First-principles data

[DFT (r2SCAN)] tetragonal Al1 Na1 Se2 (I-42d, no. 122): ρ = 3.30 g/cm³, formation energy ΔE_cp relative to the most competing phases = -61 meV per atom, cohesive energy of the solid = 3.66 eV per atom
[hybrid DFT (HSE06)] monoclinic Cu1 P15 (P2_1/c, no. 14): calculated electronic band gap = 2.04 eV
[DFT (r2SCAN)] cubic Bi4 Ca3 Ni3(110) surface (I-43d, no. 220) (remark: on (110), C next to Ni, H to Ca and Ni): CH4 dissociated-state energy with the fragments next to each other (r2SCAN meta-GGA) = 0.50 eV
[DFT (r2SCAN)] orthorhombic Ba1 Hf1 Pb1 Zr5 (Cmcm, no. 63): ρ = 7.44 g/cm³, formation energy ΔE_cp relative to the most competing phases = 91 meV per atom, cohesive energy of the solid = 5.08 eV per atom, DOS at the Fermi level = 1.07 per eV per atom
[DFT (r2SCAN)] hexagonal La2 N1 S1(10-11) surface (P6_3/mmc, no. 194): surface energy = 0.90 J/m2
[DFT (r2SCAN)] monoclinic Hf12 S8 Sr1 (P2/m, no. 10): surface energy of the most stable facet and termination = 0.70 J/m2, work function ϕ of the energetically favoured termination of the easiest-to-form crystal face = 1.32 eV
[hybrid DFT (HSE06)] K4Li8Bi3Sb (Pm-3m): calculated energy gap including spin-orbit interaction = 0.95 eV, ρ = 4.10 g/cm³, formation energy ΔE_cp relative to the most competing phases = 71 meV per atom
[DFT (r2SCAN)] monoclinic Al3 Li1 Mg1 O12 Si2 Ti1 (P2_1, no. 4): modulus of rigidity (G) = 58 GPa, modulus of elasticity = 138 GPa
[DFT (r2SCAN)] cubic Ag6 Ba12 Na1 (Im-3, no. 204) (remark: the magnetic order is undecided): maximum local magnetic moment = 0.01 μ_B, μ_0M_s = 0.01 T, abs((N_↑ − N_↓)/(N_↑ + N_↓)) at E_F = 1 %
[DFT (r2SCAN)] hexagonal Al1 C3 Ta2 Ti2(10-10) surface (P6_3mc, no. 186): surface energy = 2.13 J/m2
[DFT (r2SCAN)] orthorhombic Fe1 Pt1 (Pmma, no. 51): modulus of rigidity (G) = 72 GPa, modulus of elasticity = 195 GPa [measured: Fe1 Pt1 (P4/mmm): shear modulus 90.5 GPa (293 K, electromagnetic acoustic resonance), Young's modulus 237.2 GPa (293 K, electromagnetic acoustic resonance)]
[DFT (r2SCAN)] triclinic Hf2 La3 O12 Ru2 Sr1 (P1, no. 1): ρ = 7.93 g/cm³, formation energy ΔE_cp relative to the most competing phases = 101 meV per atom, cohesive energy of the solid = 6.70 eV per atom
[DFT (r2SCAN)] ThC2 (I4/mmm), no spin: enthalpy of formation = -0.36 eV per atom [measured: ThC2 (monoclinic, C2/c): formation enthalpy -117.2 kJ/mol (298 K)]
[r²SCANh] triclinic Ag7 Eu1 In7 Se4 Te12 Zn1 (P1, no. 1): ρ = 5.80 g/cm³, formation energy ΔE_cp relative to the most competing phases = 77 meV per atom
[DFT (r2SCAN)] rhombohedral Ca3 Co1 Na1 O6 (R-3c, no. 167): maximum local magnetic moment = 1.42 μ_B, μ_0M_s = 0.18 T, energy advantage of parallel spin alignment over the best alternative arrangement = 2 meV per magnetic atom
[r²SCAN+rVV10] hexagonal Cl8 In2 V3 (P6_3/mmc, no. 194): formation energy ΔE_cp relative to the most competing phases = 51 meV per atom
[DFT (r2SCAN)] Nb3Ni2Si (Fd-3m): ρ = 8.13 g/cm³, cohesive energy of the solid = 5.95 eV per atom, DOS at the Fermi level = 0.717 per eV per atom
[DFT (r2SCAN)] tetragonal Mg14 O15 Zn1 (I4/m, no. 87): bulk modulus K = 168 GPa
[r²SCAN+rVV10] monoclinic Cs2 Mg1 P2 S6 (P2_1/c, no. 14): atomic volume = 26.9 A^3/atom
[DFT (r2SCAN)] Ca3(PO4)2 (P21/c): enthalpy of formation = -3.11 eV per atom [measured: formation enthalpy -4126 kJ/mol (α, 298 K)]
[r²SCAN+rVV10] γ-P3N5 (Imm2, no. 44): bulk modulus K = 152 GPa [measured: bulk modulus 116 GPa (powder, synchrotron XRD in a diamond anvil cell to 32.6 GPa)]
[DFT (r2SCAN)] orthorhombic Co23 Os1 Pt8(100) surface (Amm2, no. 38), slab: large: *H2O adsorption energy ΔE from r2SCAN = -0.69 eV, *NH3 adsorption energy ΔE from r2SCAN = -1.32 eV, r²SCAN relative adsorption energy ΔΔE_ads(H2O − NH3) = 0.63 eV
[hybrid DFT (HSE06)] monoclinic Ba2 In2 Se6 Sr1 (C2/m, no. 12): calculated electronic band gap = 2.15 eV
[DFT (r2SCAN)] orthorhombic B1 Co1 (Pnma, no. 62): modulus of rigidity (G) = 164 GPa, modulus of elasticity = 422 GPa
[r²SCAN+rVV10] monoclinic S1 Si1 Te1(10-1) surface (Cc, no. 9): surface energy = 0.53 J/m2
[hybrid DFT (HSE06)] orthorhombic K1 O5 Pd1 Rb1 Te1 (Pmmn, no. 59): calculated smallest direct gap = 3.52 eV
[r²SCAN+rVV10] monoclinic Cr3 O16 Ti2 W1 (P2_1/m, no. 11): magnetization M = 0.00 μB per atom
[the study of doping limits (r²SCAN+rVV10, against HSE06's band edges)] triclinic Al3 Li1 Na1 Sb1 Te4 (P1, no. 1): p-type doping limit relative to the valence band maximum = 0.96 eV, upper limit of the Fermi level under n-type doping, measured down from the CBM = 0.94 eV, min(n-type doping limit below CBM, p-type doping limit above VBM) = 0.94 eV
[DFT (r2SCAN)] alpha-Zr (P63/mmc), (10-12) surface: electron work function = 3.42 eV [measured: Zr (P63/mmc): work function 4.12 eV (thermionic emission)]
[hybrid DFT (HSE06)] trigonal C9 F1 Si9 (P3m1, no. 156): calculated electronic band gap = 1.82 eV
[r²SCAN+rVV10] Bi2B3Br3 (P1), no spin: enthalpy of formation = -0.38 eV per atom
[DFT (r2SCAN)] Ir3Al3Ge4 (Im-3m): ρ = 9.55 g/cm³, formation energy ΔE_cp relative to the most competing phases = 134 meV per atom, cohesive energy of the solid = 5.26 eV per atom, DOS at the Fermi level = 0.25 per eV per atom